First-principles data

Q: What does HSE06 give for IGZO (space group #160) (under biaxial strain of -1% in the (10-10) plane)?
A: The calculated smallest direct gap is 2.994 eV.
In the lab, unstrained InGaZnO4 (R-3m) shows a band gap of 3.27 eV (powder, optical gap).

Q: What does GGA-PBEsol give for BaMoS4 (space group I41/a)?
A: The calculated smallest direct gap is 1.029 eV.

Q: What does DD-r2SCANH give for InGaAl2P4 (space group P-42m) (+2.4% uniaxial strain along [001], other dimensions held)?
A: The calculated smallest direct gap is 2.305 eV.

Task: estimate the r²SCAN result for MgHg$_2$ZnS$_4$ (space group #160).
Answer: calculated smallest direct gap 0.968 eV

Task: estimate the PBE0 result for KLiZnSe$_2$ (space group #119).
Answer: calculated smallest direct gap 3.564 eV

Q: What does LDA give for B1 yttrium nitride ([001]–[110] shear strain: +1.2%) (remark: doubtful: the gap is so narrow that the bands may be crossed or inverted)?
A: The calculated smallest direct gap is 0.445 eV.
Experimentally, unstrained YN (Fm-3m) has a smallest direct gap of 1.45 eV (powder, optical absorption edge).

Q: What does r²SCAN give for Al$_3$P$_2$As (space group #119) (external pressure of 3 GPa)?
A: The calculated smallest direct gap is 2.178 eV.

Task: estimate the GGA-PBEsol result for cadmium diarsenide (space group #98) (-2.25% axial strain in the [110] direction) (remark: doubtful: the gap is so narrow that the bands may be crossed or inverted).
Answer: calculated smallest direct gap 0.770 eV